DFT results

| formula | space group | case | observed | method | remark | result |
|---|---|---|---|---|---|---|
| rutile-type SiO2 | - | - | optical gap 8.75 eV (single crystal, 290 K, optical absorption threshold) | PBEsol+D3(BJ) | - | computed VBM–CBM gap 5.36 eV |
| BaCaMn2O6 | P4/mmm | - | - | PET-OMat-S (machine-learned potential) | not the ground state | V/N 11.9 A^3/atom |
| TiSiO4 | Cmmm | +2% biaxial strain in the (001) plane, other dimensions held | - | DFT (r2SCAN) | - | computed lowest direct bandgap 1.503 eV |
| Au3In5Sn3Sb | Amm2 | +1.5% biaxial strain in the (001) plane | - | DFT-PBEsol | - | V/N 25.8 A^3/atom |